monoclinic MgHgZnO₃ (Cm), at 8 GPa by PET-OMat-S (machine-learned potential) -> atomic volume 13 Å^3/atom
tetragonal ZrHfO₄ (I4₁/a) by PET-OMat-S (machine-learned potential) -> atomic volume 11 Å^3/atom
tetragonal Sr₂ZrTiO₆ (P4mm) by MACE-MPA-0 (machine-learned potential) -> atomic volume 14 Å^3/atom
monoclinic NbWTi₂O₈ (P2/m), -2% biaxial strain in the (010) plane by PET-OMAD-S (machine-learned potential) -> atomic volume 11 Å^3/atom
monoclinic Ga₃AlAs₄ (Cm), +4.5% uniaxial strain along [001] by DFT (PBEsol) -> atomic volume 23 Å^3/atom
cubic nickel diarsenide (Fm3̄m), +0.5% uniaxial strain along [110] by MACE-MPA-0 (machine-learned potential) -> atomic volume 17 Å^3/atom; vs experiment: unstrained NiAs2 (Pnnm): volume = 16.29 Å³/atom (diffraction)
tetragonal CaCu₂O₂ (I4₁/amd) by DFT (PBE) -> atomic volume 14 Å^3/atom
monoclinic LuLa₄Sc₃Si₄ (C2/m), +1% uniaxial strain along [001] by PET-OMAD-S (machine-learned potential) -> atomic volume 25 Å^3/atom
monoclinic Ca₄PTaS₈ (C2/m) by SevenNet-l3i5 (machine-learned potential) -> atomic volume 23 Å^3/atom
iridium by DFT (PBE) -> atomic volume 15 Å^3/atom; vs experiment: volume = 14.15 Å³/atom (diffraction)
hexagonal MoWTe₄ (P6̄m2) by rev-vdW-DF2 -> atomic volume 25 Å^3/atom
HfTiC2 (P4/mmm) by optB88-vdW -> atomic volume 11 Å^3/atom
CdMg3O4 (Cm) by DFT (PBE) -> atomic volume 13 Å^3/atom
YTaO4 (P-4m2) by DFT (PBE) -> atomic volume 12 Å^3/atom; vs experiment: YTaO4 (P2/c): volume = 12.25 Å³/atom (diffraction)
cubic TiPtSi (F4̄3m), -1.6% biaxial strain in the (001) plane by DFT (PBE) -> atomic volume 17 Å^3/atom
cubic Zr₆Co₇Al₁₆ (Fm3̄m), -1% uniaxial strain along [001] by PET-MAD-S 1.6 (machine-learned potential) -> atomic volume 15 Å^3/atom
rhombohedral AgAsSe₂ (R3̄m), at 1 GPa by DFT (PBEsol) -> atomic volume 20 Å^3/atom; vs experiment: AgAsSe2 (R-3m) at ambient pressure: volume = 22.54 Å³/atom (diffraction)
tetragonal Pb₂SnRuO₆ (P4/mmm), at 12 GPa by DFT (PBEsol) -> atomic volume 12 Å^3/atom
cubic AuLi₃ (Pm3̄m) by revPBE -> atomic volume 16 Å^3/atom; vs experiment: AuLi3 (Fm-3m): volume = 15.64 Å³/atom (diffraction)
zinc monoselenide, +2.4% uniaxial strain along [110] by DFT (PBE) -> atomic volume 24 Å^3/atom; vs experiment: unstrained ZnSe (F-43m): volume = 22.76 Å³/atom (diffraction)
wurtzite boron monophosphide (P6₃mc), +1.5% uniaxial strain along [11-20] by MACE-MPA-0 (machine-learned potential) -> atomic volume 12 Å^3/atom; vs experiment: unstrained BP (F-43m): volume = 11.68 Å³/atom (diffraction)
cubic Sr₂PbZrO₆ (Fm3̄m), at 7.5 GPa by SevenNet-0 (machine-learned potential) -> atomic volume 14 Å^3/atom
orthorhombic Cd₂HgSTe₂ (Imm2) by DFT-LDA -> atomic volume 30 Å^3/atom
orthorhombic AlB₃P₄ (Imm2) by PET-OMat-S+D3(BJ) (machine-learned potential) -> atomic volume 18 Å^3/atom
beta-strontium disilicide by DFT (PBE) -> atomic volume 23 Å^3/atom; vs experiment: volume = 22.63 Å³/atom (diffraction)
cubic InAlO₃ (Pm3̄m) by PBE+D3(BJ) -> atomic volume 10 Å^3/atom
orthorhombic Sc₃Ta₃Al₂N₂ (Amm2) by DFT (PBEsol) -> atomic volume 15 Å^3/atom
cubic potassium iodide (Pm3̄m) by PW91 -> atomic volume 41 Å^3/atom; vs experiment: KI (Fm-3m): volume = 44.09 Å³/atom (diffraction)
monoclinic GaAl₂B₂N₅ (Cm), -2% uniaxial strain along [001] by SevenNet-l3i5 (machine-learned potential) -> atomic volume 9 Å^3/atom
Zr3TiSe8 (I-42m) by DFT (PBEsol) -> atomic volume 23 Å^3/atom
cubic strontium zirconium trioxide by revTPSS -> atomic volume 14 Å^3/atom; vs experiment: SrZrO3 (Pnma): volume = 13.79 Å³/atom (diffraction)
tetragonal Ta₂WMo₂ (I4mm), -0.75% biaxial strain in the (001) plane by EAM (force field) -> atomic volume 16 Å^3/atom